| compound | space group | system | method | remark | volume [Å³ per atom] | experimental value |
|---|---|---|---|---|---|---|
| IrNi₄W | #216 | biaxially strained by -0.5% in the (001) plane | MACE-MPA-0 (machine-learned potential) | - | 12.0 | - |
| CdMgTe₂ | #8 | - | PET-OMat-S (machine-learned potential) | - | 35.4 | - |
| InSr | #221 | - | PET-OMAD-S (machine-learned potential) | - | 31.9 | - |
| Cd₈SeTe₇ | #160 | - | r2SCAN | - | 34.4 | - |
| Al₂Mo₂TaW₃ | #5 | biaxially strained by -0.5% in the (001) plane | r2SCAN | - | 15.5 | - |
| Ge₆Mg | #63 | - | HSE06 | doubtful: it relaxed to a cell whose proportions differ from the given one's by over 8% | 22.0 | - |
| Pb₄Se₅Sn | #166 | [11̄00] axis strained uniaxially by +1.2% | PET-MAD-S 1.6 (machine-learned potential) | - | 29.3 | - |
| CrHfN | #129 | - | PET-OMat-S (machine-learned potential) | - | 12.0 | - |
| RuSn₂ | #225 | - | r2SCAN | - | 21.2 | RuSn2 (I4/mcm): volume = 19.37 Å³/atom (diffraction) |
| CoFe₃IrPd | #156 | - | PBEsol | - | 12.4 | - |
| zinc nitride | #69 | [001] axis strained uniaxially by -2.4% | PET-MAD-S 1.6 (machine-learned potential) | - | 11.4 | - |
| KAlSe2 | I-42d | - | LDA | - | 26.7 | - |
| Hg₂Te₅Zn₃ | #160 | - | HSE06 | - | 31.5 | - |
| Al₄As₂CdP₂S | #6 | biaxially strained by -0.75% in the (001) plane | r2SCAN | - | 22.0 | - |
| cubic double perovskite Ba₂O₆TaYb | - | - | PET-OMat-S (machine-learned potential) | - | 15.1 | volume = 14.77 Å³/atom (diffraction) |
| cobalt digermanide | #140 | - | CHGNet 0.3.0 (machine-learned potential) | - | 14.3 | - |
| HfNi₂Ru₄Zn | #38 | - | HSEsol | - | 13.2 | - |
| Hf₂N₇Ti₃V₂ | #160 | - | PBEsol | - | 9.7 | - |
| cubic titanium trialuminide | - | - | mBEEF | - | 15.4 | - |
| BSn₃Zr₅ | #193 | [11̄00] axis strained uniaxially by +1% | r2SCAN | - | 20.6 | - |
| GaPbRh₂Y | #129 | - | r2SCAN | - | 20.0 | - |
| kesterite Cu2ZnSnSe4 | I-4 | -3% uniaxial strain along [100] | r2SCAN | - | 23.0 | unstrained Cu2ZnSnSe4 (I-42m): volume = 22.93 Å³/atom (diffraction) |
| Ge₂Mo₂Nb | #127 | - | SevenNet-l3i5 (machine-learned potential) | - | 16.3 | - |
| In₃Ru | #136 | [100] axis strained uniaxially by -2.4% | PBEsol | - | 21.9 | - |